Computed values

orthorhombic Au8 O32 Ru1 V7 (Cmm2)
functional: r2SCAN+U+rVV10
energy of formation: -1.2 eV per atom

Zr4MoGe3 (I4/mcm)
functional: DFT (r2SCAN)
energy of formation: -0.8 eV per atom

tetragonal ordered BeSn0.5Si0.5P2 (I-4)
functional: r2SCAN+rVV10
energy of formation: -0.4 eV per atom

orthorhombic Ag1 Hf1 Ir1 S4 (Imma)
functional: r2SCAN+rVV10
energy of formation: -0.9 eV per atom

tetragonal lanthanum cobaltite (I4/mcm)
functional: r2SCAN+U
energy of formation: -2.5 eV per atom
lab value: LaCoO3 (R-3c): formation enthalpy -1232 kJ/mol (powder, 298.15 K, acid solution calorimetry)

orthorhombic ordered Al8Hf3Ge0.5Si0.5O20 (Pmm2)
functional: r2SCAN0
energy of formation: -3.3 eV per atom

Sb4TeSe5 (Pmn21)
functional: r2SCAN+rVV10
energy of formation: -0.2 eV per atom

orthorhombic Cl6 Pt1 Ti1 (Fdd2)
functional: r2SCAN+U
energy of formation: -1.2 eV per atom

Ca2UN3 (C2/m)
functional: DFT (r2SCAN)
energy of formation: -1.6 eV per atom

monoclinic Ge2 Ni3 Si1 (P21/c)
functional: DFT (r2SCAN)
energy of formation: -0.3 eV per atom

orthorhombic Al2 As3 Cu1 Ge1 S2 Zn1 (C222)
functional: DFT (r2SCAN)
energy of formation: -0.6 eV per atom

monoclinic zinc metasilicate pyroxene
functional: DFT (r2SCAN)
energy of formation: -2.5 eV per atom
lab value: formation enthalpy -1262 kJ/mol (monoclinic, 298 K)

Nd5NSe4 (C2/m)
functional: DFT (PBEsol)
energy of formation: -1.8 eV per atom

orthorhombic hafnium carbodiimide (Pbcn)
functional: r2SCAN+rVV10
energy of formation: -0.6 eV per atom

MgS (P4)
functional: DFT (r2SCAN)
energy of formation: -1.6 eV per atom
lab value: MgS (Fm-3m): formation enthalpy -347 kJ/mol, or -1.8 eV/atom (298 K)

YPd4AgHg (Cmmm)
functional: DFT (r2SCAN)
energy of formation: -0.6 eV per atom

rhombohedral In7 Mg1 Sc6 Te14 (R-3)
functional: r2SCAN+rVV10
energy of formation: -0.9 eV per atom

tetragonal Co24 Lu1 Mn23 (I4/mmm)
functional: DFT (r2SCAN)
energy of formation: -0.1 eV per atom

rhombohedral As2 Bi1 Br4 Mg2 Sb1 (R3m)
functional: HSE06+D3
energy of formation: -0.9 eV per atom

BaTi30Mo6N39 (Cm)
functional: DFT (r2SCAN)
energy of formation: -1.6 eV per atom

tetragonal Li1 O6 Rh3 (I41/amd)
functional: DFT (r2SCAN)
energy of formation: -1.1 eV per atom

TlMg3Hg4Cd8S16 (P-42m)
functional: HSEsol
energy of formation: -0.7 eV per atom

orthorhombic F6 N1 Sb3 (Pbcm)
functional: r2SCAN+rVV10
energy of formation: -1.9 eV per atom

orthorhombic Ca2 O4 Ti1 (Pbam)
functional: DFT (r2SCAN)
energy of formation: -3.3 eV per atom